{"compound": "orthorhombic Cs₂PdClF₃", "space_group": "No. 38", "method": "hybrid DFT (HSE06)", "calculated band gap [eV]": 3.9}
{"compound": "La2Ni2I", "space_group": "P63/mmc", "method": "DFT-PBEsol", "calculated band gap [eV]": 0.0}
{"compound": "tetragonal SrAg₂Sb₂", "space_group": "No. 139", "method": "DFT (r2SCAN)", "calculated band gap [eV]": 0.0}
{"compound": "trigonal Sr₂YbPt₂", "space_group": "No. 164", "method": "DFT-PBE", "calculated band gap [eV]": 0.0}
{"compound": "tetragonal lithium tellurate", "space_group": "No. 91", "method": "DFT (r2SCAN)", "calculated band gap [eV]": 3.3}
{"compound": "orthorhombic BaNbO₂N", "space_group": "No. 26", "method": "DFT (r2SCAN)", "calculated band gap [eV]": 2.0, "experiment": "BaNbO2N (alloy, Pm-3m): band gap = 1.8 eV (optical absorption edge)"}
{"compound": "chalcopyrite magnesium silicon phosphide", "space_group": "No. 122", "method": "DD-r²SCANH", "calculated band gap [eV]": 2.2, "experiment": "band gap = 2.34 eV (chalcopyrite, UV-vis-NIR transmittance)"}
{"compound": "CrVO4-type indium vanadate", "method": "hybrid DFT (HSE06)", "calculated band gap [eV]": 4.7}
{"compound": "tetragonal Na₂TlAlS₄", "space_group": "No. 82", "method": "DD-r²SCANH with spin-orbit coupling", "calculated band gap [eV]": 3.8}
{"compound": "monoclinic PbSnOF₂", "space_group": "No. 12", "method": "r²SCAN+rVV10", "calculated band gap [eV]": 2.5}
{"compound": "AuScS2", "space_group": "R-3m", "method": "hybrid DFT (HSE06)", "calculated band gap [eV]": 2.1}
{"compound": "KGeSiH", "space_group": "P3m1", "method": "G0W0 with spin-orbit coupling", "calculated band gap [eV]": 2.5}